Calculated properties

formula; space group; system; method; remark; result; experimental value
In₄NPAs₂; P1, no. 1; P1 ordered phase, 58% dissimilar pairs; PET-OMat-S (machine-learned potential); -; volume 24.9 Å3/atom; -
MoSn₂Se₆; C2/m, no. 12; -; PET-OMat-S (machine-learned potential); "not the ground state; doubtful: it includes the strain energy of another functional's geometry"; E_form -0.30 eV/atom; -
BaAlBO₃F₂; P6̄2c, no. 190; +0.75% uniaxial deformation along [0001]; PET-OMAD-S+D3(BJ) (machine-learned potential); -; volume 11.7 Å3/atom; unstrained BaAlBO3F2 (P63/m): volume = 12.12 Å³/atom (diffraction)
ordered Ga₀.₅Al₀.₅N; Pm, no. 6; (010)-plane biaxial strain: +2.4%; HSE06@PBE; -; calculated smallest direct gap 3.804 eV; -
ordered Ge₀.₁₂₅Si₀.₈₇₅; P4̄3m, no. 215; (001)-plane biaxial strain: -1.5%; PBE; -; "energy relative to the unstrained structure 4.911 meV per atom; average in-plane normal stress (+ tensile, − compressive) -2.575 GPa"; -
ordered MoS₁.₂₅Te₀.₇₅; Pm, no. 6; -; LDA; doubtful: it includes the strain energy of another functional's geometry; E_form -0.75 eV/atom; -
ordered In₀.₅Ga₀.₅P₀.₅As₀.₅; P3m1, no. 156; (0001)-plane biaxial strain: -0.8%; GFN1-xTB (tight binding); -; "energy relative to the unstrained structure 1.222 meV per atom; average in-plane normal stress (+ tensile, − compressive) -0.991 GPa"; -
Ti3Pb2S2; R-3m; -; SCAN; -; DOS near EF (about ±0.2 eV) 0.762 states/eV per atom; -
ordered Hf₀.₅Zr₀.₅N; P6̄m2, no. 187; +3.6% uniaxial deformation along [0001]; PET-MAD-S 1.6 (machine-learned potential); -; softest optical mode frequency at q = 0 (negative if unstable) 147.2 1/cm; -
Zn5Se2Te3; I-4m2; -; LAK; -; volume 27.5 Å3/atom; -
ordered ZnS₀.₅Se₀.₅; P4̄m2, no. 115; -; PBEsol; doubtful: it includes the strain energy of another functional's geometry; E_form -0.73 eV/atom; -
Ta₅Ni; Cmmm, no. 65; 7.5 GPa; PBE; -; DOS near EF (about ±0.2 eV) 0.876 states/eV per atom; -
NbPt₂Al₃; Pmc2₁, no. 26; -; LDA; -; E_form -0.67 eV/atom; -
NiSc; Pm3̄m, no. 221; (001)-plane biaxial strain: +3%, cell clamped out of plane; r2SCAN; doubtful: the k-mesh, or the interpolation on it, may be too coarse; DOS near EF (about ±0.2 eV) 0.660 states/eV per atom; -
HgGeSb2Te5; P3m1; -; LDA; -; E_form -0.10 eV/atom; -
WCrO₆; -; 2D sheet, biaxial strain ε∥ = +2%; PET-MAD-S 1.6 (machine-learned potential); -; "energy relative to the unstrained structure 5.660 meV per atom; mean normal membrane stress (tension positive) 2.530 N/m"; -
HfMoO₄; P2₁/c, no. 14; -; SevenNet-0 (machine-learned potential); -; compression modulus 179 GPa; -
KSrNbTaO₆; F4̄3m, no. 216; -; r2SCAN; -; "theoretical density 6.363 g cm⁻³; mean nearest-neighbour distance 2.171 Å; lattice parameter along the a axis 8.033 Å; ⟨d⟩ from the Ta site to its 6 NNs 2.002 Å"; -
MnP-type iron(III) phosphide; -; (001)-plane biaxial strain: -2%; PBEsol; not the ground state; "DOS near EF (about ±0.2 eV) 0.410 states/eV per atom; spin polarization near the Fermi level -26.56 %; largest on-site spin moment 0.328 Bohr magnetons; energy relative to the unstrained structure 12.02 meV per atom; average in-plane normal stress (+ tensile, − compressive) -9.148 GPa"; unstrained FeP (Pnma): ordered moment = 0.37 μB (for Fe, 4.2 K, Fe II site)
YLuSi₂O₇; C2, no. 5; -; PBEsol; -; CBM effective mass 0.49 m_0; -
L12 MnZn₃; Pm3̄m, no. 221; fixed VZn₃ cell; PBE+SOC; -; magnetic moment per atom 0.65 Bohr magnetons per atom; -
CaZrNi₄Ge₄; C2/m, no. 12; (100)-plane biaxial strain: +0.5%; PBEsol; -; "lattice parameter along the a axis 10.54 Å; b lattice parameter 3.948 Å; unit-cell parameter c 7.906 Å; theoretical density 7.143 g cm⁻³; mean nearest-neighbour distance 2.444 Å; shortest Ge–X distance (X in the first shell) 2.284 Å"; -
ScBN₂; P6̄m2, no. 187; fixed AlBN₂ cell; rev-vdW-DF2; -; "DOS near EF (about ±0.2 eV) 0.461 states/eV per atom; average vF 2.412 10⁵ m/s"; -
ordered Hf₀.₂₅Zr₀.₂₅Ti₀.₅O₂; C222, no. 21; (100)-plane biaxial strain: +2%, cell clamped out of plane; r2SCAN; doubtful; directionally averaged hole effective mass (harmonic mean) 3.028 m_0; -